Calculated properties

1. orthorhombic zinc germanium nitride, -1% uniaxial strain along [001]: r²SCAN lattice constant a 5.463 Å, lattice constant b 6.449 Å, lattice constant c 5.141 Å, density 6.088 g/cm³, mean distance to the nearest neighbour 1.898 Å, shortest distance from Ge to its first shell of neighbours 1.852 Å [expt.: ZnGeN2 (Pna21): a = 5.467, b = 6.446, c = 5.191 Å (powder XRD, on the paper's own axes)]
2. C8H26B2N4 in P-1, triclinic: r2SCAN+D3(BJ) calculated smallest direct gap 4.550 eV
3. ordered LaCd3Si0.5Ge0.5 in Amm2, orthorhombic: r2SCAN+SOC density of states within about 0.2 eV of the Fermi level 0.261 states/eV per atom
4. cesium technetium fluoride Cs2TcF6 in P-3m1, trigonal: MACE-MPA-0 (machine-learned potential) volume 20.4 Å³/atom [expt.: volume = 18.66 Å³/atom (200 K, diffraction)]